Simulation summary

LDA gives Na2Cd3Te4 (P-43m) (lattice parameters set to Na2Mg3Te4 values) a mean distance to the closest neighbouring atom of 2.850 Å and a mean bond length between the Cd site and its 4 nearest neighbours of 2.854 Å. GW (G0W0 from PBE) gives GeTiO3 (Amm2) a computed lowest direct bandgap of 4.196 eV. WC gives CoMnTe2 (P-3m1) a magnetization M of 0.72 μ_B/atom. PBE+D3(BJ) predicts that HfZr3Se8 (P-3m1) (-0.8% equibiaxial strain in (0001)) has a lowest zone-center optical phonon frequency (negative if imaginary) of 58.56 cm^-1. PBE gives InAlS3 (R-3c) an electron effective mass m* of 0.11 m_0. MACE-MPA-0+D3(BJ) (machine-learned potential) predicts that 3R-tungsten disulphide (uniaxial [0001] strain of +2%) has an atomic volume of 18.0 Å^3/atom. In the lab, unstrained WS2 (R3m) shows a volume of 17.74 Å³/atom (diffraction). PBE predicts that SnPb2S3 (Immm) (+4.5% equibiaxial strain in (001)) (remark: without LO-TO splitting) has an ω_max(Γ) of 197 cm^-1. rVV10 predicts that NaHgB2C2 (P-3m1) has a lowest zone-center optical phonon frequency (negative if imaginary) of -33.46 cm^-1. PBE predicts that AgLiNb2O6 (R3) has a computed lowest direct bandgap of 2.251 eV. r²SCAN gives CuPt-ordered In2AsSb a Voigt–Reuss–Hill shear modulus of 24.60 GPa, an aggregate Young's modulus Y (VRH) of 63.19 GPa, a stiffness matrix element C11 of 85.94 GPa, a stiffness matrix element C12 of 32.46 GPa, a stiffness matrix element C13 of 27.25 GPa and a stiffness matrix element C33 of 94.05 GPa. MS2 predicts that GaIn3O6 (R3) has an electron effective mass m* of 0.17 m_0. PBE gives GeSi4 (R3m) (uniaxial [11-20] strain of +1.5%) an electron effective mass m* of 0.27 m_0. PBE predicts that wurtzite SiGe has a ΔE (vs. Cm phase) of 21.90 meV/atom. PBE predicts that ThCr2Si2-type BaCo2As2 (I4/mmm) has a D_calc of 6.775 g/cc, a mean distance to the closest neighbouring atom of 2.545 Å, an a-axis lattice constant of 3.973 Å, a c lattice constant of 12.58 Å and a mean bond length between the Co site and its 4 nearest neighbours of 2.330 Å. Measurements on it find a = 3.958, c = 12.67 Å (ThCr2Si2-type tetragonal, x-ray diffraction). PBE predicts that omega-Ta (P6/mmm) (remark: doubtful: the average over energy may be far from the value at the Fermi level itself, and can even change the other way) has a density of electronic states g(E) within roughly 0.2 eV on either side of the Fermi level of 1.080 states/eV per atom. optB88-vdW predicts that Sc3V3Bi2 (Amm2) (remark: doubtful) has an atomic volume of 20.2 Å^3/atom. HSE06@PBE gives SiPCl (P1) (uniaxial [001] strain of -0.8%) a computed lowest direct bandgap of 1.501 eV. PBEsol predicts that hexagonal rhenium diboride has an atomic volume of 9.0 Å^3/atom. As measured, ReB2 (P63/mmc) has a volume of 9.08 Å³/atom (diffraction). PET-OMat-S (machine-learned potential) gives Y4Sc2InBN8 (Pm) a bulk modulus of 115 GPa. PBEsol gives TaMnGa2 (Cmmm) a density of electronic states g(E) within roughly 0.2 eV on either side of the Fermi level of 0.569 states/eV per atom, a near-EF spin polarization of 8.58 % and a max. atomic spin moment ms of 2.658 μ_B. PBEsol predicts that Mg4CuGaO6 (P2/m) has a lowest zone-center optical phonon frequency (negative if imaginary) of 51.93 cm^-1. PBE gives wurtzite magnesium sulphide (remark: without LO-TO splitting) an ω_max(Γ) of 329 cm^-1. In the lab, MgS (Fm-3m) shows a highest zone-centre phonon of 240 cm⁻¹ (infrared spectroscopy). PBE gives PtFeCo3Ni3 (P4mm) (-1.5% equibiaxial strain in (001)) an atomic volume of 11.5 Å^3/atom. PBE+U predicts that Pb2CoV2O8 (P21/m) has a max. atomic spin moment ms of 2.660 μ_B. LDA (VWN) predicts that Ta2VC3 (Immm) (+2.4% equibiaxial strain in (100)) has a density of electronic states g(E) within roughly 0.2 eV on either side of the Fermi level of 0.451 states/eV per atom. r²SCAN gives Nb4As3P (P1) (ordered, space group P1, 44% unlike pairs) a total energy with respect to the Cm-ordered phase of 2.368 meV/atom. PBEsol gives La2ScAlO6 (P4/mmm) (under 10 GPa) (remark: doubtful) a hole conductivity effective mass (directional harmonic mean) of 0.965 m_0. PBE gives tantalum(V) oxide (Pbam) (remark: doubtful: it includes the strain energy of another functional's geometry) a ΔE (vs. Pmm2 phase) of 8.52 meV/atom. PBEsol predicts that a free-standing 2D crystal of LuLaTe6 (+1.2% in-plane biaxial strain) (remark: doubtful) has a work function Φ of 4.99 eV. PBEsol predicts that Ti2AgCu (P4mm) (sheared by +2.25% between the [001] and [100] axes) has a density of electronic states g(E) within roughly 0.2 eV on either side of the Fermi level of 0.583 states/eV per atom, a Fermi-surface average of vF of 3.704 10⁵ m/s, a strain energy of 2.283 meV/atom and a shearing stress of 2.102 GPa. PBEsol predicts that aluminum orthophosphate (I-4) (-2.25% equibiaxial strain in (001)) has a strain energy of 1.611 meV/atom and an average of the two in-plane principal stresses (tension taken as positive) of -0.731 GPa. PBE gives GeGa2Te4 (I-4m2) an atomic volume of 28.1 Å^3/atom.